Calculated properties

δ′-dititanium nitride / DFT-PBE / formation energy -1.30 eV/atom; vs experiment: Ti2N (P42/mnm): formation enthalpy -397.4 kJ/mol (handbook value quoted as experimental)
CsCuZrS3 (space group Cmcm) / r2SCAN+rVV10 / energy to give off solid S 1.79 eV per S atom / mass that the first step gives off as S 5.6 %
K4Au(N3)2Cl (space group P-3m1) / DFT-HSE06 / calculated least direct gap 3.10 eV
CaAuSb (space group P63mc) / DFT-PBE / volume 25.3 Å³/atom; vs experiment: CaAuSb (P63/mmc): volume 23.85 Å³/atom (diffraction)
rutile-type iridium(IV) oxide / r2SCAN+rVV10 / volume 10.5 Å³/atom; vs experiment: volume 10.68 Å³/atom (diffraction)
CuMnF4 (space group I4/mcm) / r2SCAN+U / formation energy -2.40 eV/atom
La2YZr2Si4 (space group Pc) / DFT-r2SCAN / largest atomic moment 0.48 μB / magnetisation 0.11 T / size of the spin polarisation at Fermi level 23 % / lead of parallel spins over the best other order 12 meV per magnetic atom
KCuS (space group Pnma) / r2SCAN+rVV10 / calculated band gap 1.77 eV